Computed values

Li3BiS4 (I-42m) / r2SCANh / heat of formation -0.9 eV per atom
cubic LiPtAl2 (Fm-3m) / DFT-PBE / heat of formation -0.8 eV per atom
orthorhombic RbCdZrF7 (Cmcm) / DFT-r2SCAN / heat of formation -3.4 eV per atom
rhombohedral Cs6HgP2Te (R-3m) / DFT-PBE / net spin moment 0.0 μ_B/atom
rhombohedral BaCuF4 (R-3) / DFT-PBE / average volume per atom 17 A^3/atom; vs experimental value: BaCuF4 (Cmc21): volume = 14.46 Å³/atom (diffraction)
tetragonal MnFeTe2 (P-4m2) / DFT-r2SCAN / maximum local moment m_max 3.93 μB / Js 0.00 T / magnetic energy difference ΔE = E_other − EFM (lowest-energy other order) -306 meV per magnetic atom
cubic EuMg2F6 (Fm-3m) / DFT-r2SCAN / calculated density 4.41 g/cc / E_coh 5.06 eV per atom
trigonal Gd2Ti5Te12 (P-3) / r2SCAN+rVV10 / calculated density 6.24 g/cc / decomposition energy (negative if stable) 67 meV per atom / E_coh 4.32 eV per atom / DOS at EF 0.16 per eV per atom
rhombohedral YTa2N2 (R-3m) / DFT-r2SCAN / calculated density 11.77 g/cc / decomposition energy (negative if stable) 80 meV per atom / E_coh 7.25 eV per atom / DOS at EF 0.31 per eV per atom
triclinic NaCa2Fe2O5 (P1) / r2SCAN+U / computed electronic band gap 1.7 eV
cubic Li2PtSb (F-43m) / DFT-r2SCAN / calculated density 8.75 g/cc / E_coh 3.58 eV per atom / DOS at EF 0.30 per eV per atom
tetragonal YOs2Ge2 (I4/mmm) / DFT-r2SCAN / average volume per atom 18 A^3/atom
tetragonal LaCoAsO (P4/nmm) / DFT-r2SCAN (remark: the magnetic order is undecided) / maximum local moment m_max 0.68 μB / Js 0.11 T / magnitude of the spin polarisation P at the Fermi energy 35 % / magnetic energy difference ΔE = E_other − EFM (lowest-energy other order) 0.0 meV per magnetic atom; vs experimental value: saturation moment per atom = 0.115 μB (ceramic, magnetisation)
monoclinic AlO(OH) (P2_1) / r2SCAN+rVV10 / average volume per atom 9 A^3/atom; vs experimental value: AlO(OH) (Pnma): volume = 7.38 Å³/atom (diffraction)
CsLa2Cl7 (Cmcm) / r2SCAN+rVV10 / computed electronic band gap 4.2 eV
orthorhombic Cs2TiO3 (Cmcm) / DFT-r2SCAN / average volume per atom 20 A^3/atom